First-principles data

At the r²SCAN+D3(BJ) level, α-Bi₂Te₃ (uniaxial strain ε = -1.5% along [112̄0]) shows a calculated lowest direct bandgap of 0.725 eV. In experiments on unstrained Bi2Te3 (R-3m), the smallest direct gap is 0.18 eV.
At the HSE06+D3(BJ) level, orthorhombic FNO (space group P2₁2₁2₁) (remark: doubtful: it relaxed to a cell whose proportions differ from the given one's by over 8%) shows a calculated lowest direct bandgap of 5.507 eV.
According to OFR2, CsRbAg2Se2 (space group P4mm) has a calculated lowest direct bandgap of 0.812 eV.
At the TPSSh level, orthorhombic Au₂KRbSSe (space group Amm2) (-1% (001) biaxial strain) shows a calculated lowest direct bandgap of 2.889 eV.
At the HISS level, orthorhombic AgAuCuTe₄V (space group P222) shows a calculated lowest direct bandgap of 1.249 eV.
According to HSE, Rb2Na2ZrS3Se (space group P1) (on the lattice of Cs2Na2ZrS3Se) has a calculated lowest direct bandgap of 3.821 eV.
At the HISS level, trigonal C₄Ge₃Ti (space group P3m1) (in the unit cell of TiSi₃C₄) shows a calculated lowest direct bandgap of 2.697 eV.
According to LDA, SrTe (space group P63/mmc) has a calculated lowest direct bandgap of 1.792 eV. In experiments on SrTe (Fm-3m), the smallest direct gap is 3.6 eV (optical spectroscopy).
According to WC, hexagonal C₂HfSi (space group P6₃mc) has a calculated lowest direct bandgap of 1.040 eV.
According to PBE0, SnBi4S7 (space group P-3m1) (+2.4% uniaxial strain along [11-20], other dimensions held) has a calculated lowest direct bandgap of 1.733 eV.
At the HSE level, orthorhombic CdCsCuTe₂ (space group Cmme) shows a calculated lowest direct bandgap of 2.940 eV.
At the WC level, Sr2PdSe (space group R-3m) (on the lattice of Ba2PdSe) shows a calculated lowest direct bandgap of 0.735 eV.